First-principles data

MACE-MPA-0 (machine-learned potential) gives IrAlO4 in Cmmm a mean atomic volume of 10.2 Å³/atom.

PBEsol gives Co3Cu in Pmmn a mean atomic volume of 10.6 Å³/atom.

MACE-MPA-0 (machine-learned potential) gives TiVNi2Si4 in I4/mmm a mean atomic volume of 12.2 Å³/atom.

HSEsol gives La3Rh2Ga3 in P-62m a mean atomic volume of 22.5 Å³/atom.

HSE06 gives ordered PtSe0.5S0.5 in P42 a mean atomic volume of 18.4 Å³/atom.

r2SCAN gives ordered PbS0.25Te0.75 in P-1 a mean atomic volume of 32.6 Å³/atom.

r2SCAN predicts that Pd3AgAu4In4 in P3m1 has a mean atomic volume of 18.0 Å³/atom.

HSE06+D3 predicts that ordered MoS0.5Se0.5Te in Cm has a mean atomic volume of 21.9 Å³/atom.

MACE-MPA-0 (machine-learned potential) gives Sn5SiGe8 in Cm a mean atomic volume of 26.9 Å³/atom.

r2SCAN+D3(BJ) gives As2O3 in P21 a mean atomic volume of 16.1 Å³/atom. As measured, As2O3 (P21/c) has a volume of 15.30 Å³/atom (diffraction).

PET-OMat-S (machine-learned potential) predicts that Mg3CdHg4Se8 in C2 (remark: doubtful: it relaxed to a cell whose proportions differ from the given one's by over 8%) has a mean atomic volume of 28.4 Å³/atom.

PBEsol predicts that BaGaBi in P3m1 has a mean atomic volume of 32.5 Å³/atom.

r2SCAN+SOC predicts that Sc3RhAu2 in P4/mmm has a mean atomic volume of 18.4 Å³/atom.

SCAN+rVV10 gives Y2AlCo3 in R-3m a mean atomic volume of 15.5 Å³/atom.

r2SCAN+D3(BJ) gives Hf3TaS2Te5Se in Pm a mean atomic volume of 27.3 Å³/atom.

r2SCAN gives Zr3N2 in Immm a mean atomic volume of 14.7 Å³/atom.

SevenNet-0 (machine-learned potential) predicts that Mn2IrRh2PtAl2 in P-4m2 has a mean atomic volume of 14.1 Å³/atom.

PBEsol gives Y3Sn7 in Cmmm a mean atomic volume of 25.1 Å³/atom.

LDA gives HgAlGaTe2Se2 in P1 a mean atomic volume of 28.0 Å³/atom.

PET-OMat-S+D3(BJ) (machine-learned potential) gives Li2TiO3 in C2/c a mean atomic volume of 8.5 Å³/atom.

r2SCAN gives MgTi4O8 in F-43m a mean atomic volume of 11.5 Å³/atom.

r2SCAN predicts that ordered Zn0.25Hg0.75S0.5Te0.25Se0.25 in Imm2 has a mean atomic volume of 27.5 Å³/atom.

MS-PBEl predicts that KAg3ZrS4 in P-43m has a mean atomic volume of 28.0 Å³/atom.

PET-OMat-S (machine-learned potential) predicts that AgAuAl2 in P-1 has a mean atomic volume of 17.3 Å³/atom.

PBEsol predicts that Nb2Ru in P-3m1 has a mean atomic volume of 16.0 Å³/atom.

HSEsol predicts that Au3AgSn3 in R-3 has a mean atomic volume of 22.7 Å³/atom.

MACE-MPA-0 (machine-learned potential) gives ZrNi3Zn2 in P-3m1 a mean atomic volume of 13.6 Å³/atom.

MACE-MPA-0 (machine-learned potential) gives alpha-LiNbWO6 a mean atomic volume of 12.0 Å³/atom. Measurements on LiNbWO6 (P-421m) find a volume of 11.29 Å³/atom (diffraction).

PET-OMAD-S (machine-learned potential) predicts that Ag6InSb in I4/mmm has a mean atomic volume of 18.5 Å³/atom.

HSE06 gives Zn2SnSeS3 in Cm a mean atomic volume of 23.4 Å³/atom.

PET-OMat-S (machine-learned potential) predicts that V2Mo2Si7Ge in Cm has a mean atomic volume of 13.5 Å³/atom.

r2SCAN gives SrCa4Au2 in P21/m a mean atomic volume of 32.7 Å³/atom.